Simulation summary

PET-OMAD-S (machine-learned potential) run on ordered PbS0.8Se0.2 in R-3m (remark: without LO-TO splitting) finished: maximum zone-center phonon frequency (no LO-TO splitting) = 219 cm-1
HSE06 run on lanthanum yttrium scandium oxide La2YScO6 in P-6m2 finished: average volume per atom = 19.5 Å³/atom
HLE16 run on rubidium bismuth sulfide RbBiS2 in R3m finished: calculated electronic band gap = 2.08 eV [observed: RbBiS2 (R-3m): band gap 1.36 eV (300 K, thermal gap)]
r²SCAN50 run on magnesium tantalum oxide Mg4Ta2O9 in P6_3/m finished: calculated electronic band gap = 9.39 eV
HSE06 run on tetragonal TiPbO3 in P4mm (remark: doubtful: it relaxed to a cell whose proportions differ from the given one's by over 8%) finished: calculated electronic band gap = 3.16 eV
r²SCAN+D3(BJ) run on Te4AsP3I4 in P3m1 finished: average volume per atom = 30.3 Å³/atom
mBEEF run on SbSO in I4/mmm (remark: doubtful: the gap is so narrow that the bands may be crossed or inverted) finished: calculated smallest direct gap = 0.922 eV
HSE06 run on InGaZnO4 in R3m, -1.5% uniaxial strain along [1-100] finished: calculated electronic band gap = 2.97 eV [observed: unstrained InGaZnO4 (R-3m): band gap 3.27 eV (powder, optical gap)]
r²SCAN+D3(BJ) run on Bi4Te4I3Cl in Cm finished: enthalpy of formation = -0.57 eV atom⁻¹
LDA run on ordered Zr2Se0.5S0.5 in C2/m (remark: doubtful: it includes the strain energy of another functional's geometry) finished: enthalpy of formation = -1.05 eV atom⁻¹
HSE06 run on RuPbTeO6 in P312, +2% biaxial strain in the (0001) plane finished: magnetization M = 0.22 μB/atom
r2SCAN run on In2Li2STe3 in C2 finished: average volume per atom = 30.4 Å³/atom
PBEsol run on V5RhZn2 in P-4m2 finished: softest optical mode frequency at q = 0 (negative if unstable) = 133.7 cm-1
r2SCAN run on LuTaN2O in Pmc21 finished: reciprocal of the direction-averaged inverse hole effective mass = 0.673 m0
WC run on BaSnO2 in Pmmn finished: enthalpy of formation = -2.03 eV atom⁻¹
r2SCAN run on intermetallic Al2AgCu5 in P4/mmm finished: average volume per atom = 12.9 Å³/atom